Computed values

Compound  Symmetry  System  Functional  Theoretical direct band gap [eV]  experiment
CdO  F-43m  (110) surface, 9.0 Å film  hybrid DFT (HSE06)  1.611  bulk CdO (rocksalt, Fm-3m): smallest direct gap 2.3 eV (optical band gap)
rhombohedral ZnSiN₂ (112̄0)  R3m, No. 160  9.3 Å film  DFT (r2SCAN)  1.451  -
TiO₂-II  -  -  HSE03  3.814  TiO2 (anatase, I41/amd): smallest direct gap 3.5 eV
orthorhombic AsN  Cmc2₁, No. 36  two-dimensional crystal, 3 layers  GLLB-SC  2.959  -
chalcostibite-type CuSbSe₂ (010)  -  10.1 Å film  hybrid DFT (HSE06)  1.602  -
wurtzite AlN  P63mc  (10-10) surface, 5.4 Å film  DFT-LDA  2.783  bulk AlN (hexagonal, P63mc): band gap 6.28 eV (0 K)
Sc2InN3  I4/mmm  -  hybrid DFT (HSE06)  1.591  -
β-Ge₃N₄  -  -  PBE0@PBE  4.174  -
diamond-cubic Ge  Fd-3m  (111) surface, 9.9 Å film, hydrogen-capped  DFT (PBE)  0.598  -
cuprite-type Ag2O  Pn-3m  (111) surface, 5.4 Å film  DFT (r2SCAN)  0.845  bulk Ag2O (Pn-3m): band gap 1.2 eV (300 K)
orthorhombic Zn₄CdSSe₄ (100)  Imm2, No. 44  4.1 Å film  HSE06@PBE  3.256  -
rhombohedral ordered Si₀.₅Ge₀.₂₅Sn₀.₂₅ (112̄0)  R3m, No. 160  6.1 Å film, hydrogen-capped  hybrid DFT (HSE06)  2.135  -
Cd3SSeTe  Cm  (010) surface, 8.7 Å film  AM05  1.676  -
hexagonal GeO₂ (0001)  -  5.7 Å film  HSEsol  3.858  bulk GeO2 (hexagonal, quartz type, P3121): band gap 6.6 eV
monoclinic MoSeTe  C2/m, No. 12  -  HSE06@PBE  1.369  -
orthorhombic ordered Ga₀.₅Al₀.₅Sb  Pmc2₁, No. 26  -  PBE+D3(BJ)  0.424  -
rhombohedral GeSb₂Te₄  R3m, No. 160  two-dimensional crystal, 1 layer  revTPSS  0.572  -
trigonal Ga₃SbAs₂ (112̄0)  P3m1, No. 156  8.4 Å film  PBE+D3(BJ)  0.961  -
trigonal SnRb₂F₆  P3̄m1, No. 164  -  DFT (PBEsol)  5.215  -
orthorhombic ordered Sn₀.₅Si₀.₅O₂ (010)  P2₁2₁2, No. 18  4.9 Å film  PBE0@PBE  5.566  -
Ga2TeSe  P63mc  sheet, 1 layer  DFT-LDA  1.250  GaTe0.5Se0.5 (alloy, monoclinic, C2/m): band gap 1.8 eV (nanostructure, photoluminescence)
cubic PbF₂ (111)  Fm3̄m, No. 225  3.5 Å film  rSCAN  4.749  bulk PbF2 (cubic, Fm-3m): band gap 5.0 eV
tetragonal ordered AlP₀.₆Sb₀.₄ (100)  I4̄m2, No. 119  8.1 Å film  HSE06+D3(BJ)  1.620  -
tetragonal La₂Si₃N₄O₃  P4̄2₁m, No. 113  -  HSE03  4.491  -
β-PtI₂ (010)  -  12.8 Å film  DFT (r2SCAN)  0.661  -
α-cristobalite SiO₂ (100)  P4₁2₁2, No. 92  10.1 Å film  HSE06@PBE  4.195  bulk SiO2 (P42/mnm): optical gap 8.75 eV (single crystal, 290 K, optical absorption threshold)
Si (001)  -  6.8 Å film, hydrogen-capped  HSE06@PBE  2.412  bulk Si (diamond structure, Fd-3m): smallest direct gap 3.35 eV (at Gamma point)
tetragonal Sn₄PbSe₅ (100)  I4/mmm, No. 139  4.2 Å film  r²SCAN+rVV10  1.562  -
SnGeN2  Ima2  -  AM05  1.448  -
rhombohedral B₂NP (112̄0)  R3m, No. 160  5.8 Å film  hybrid DFT (HSE06)  2.046  -
In2TeS  Pmn21  (100) surface, 6.3 Å film  DFT (PBEsol)  0.249  -
monoclinic MoWS₂Te₂  Cm, No. 8  -  HSE06@PBE  1.815  -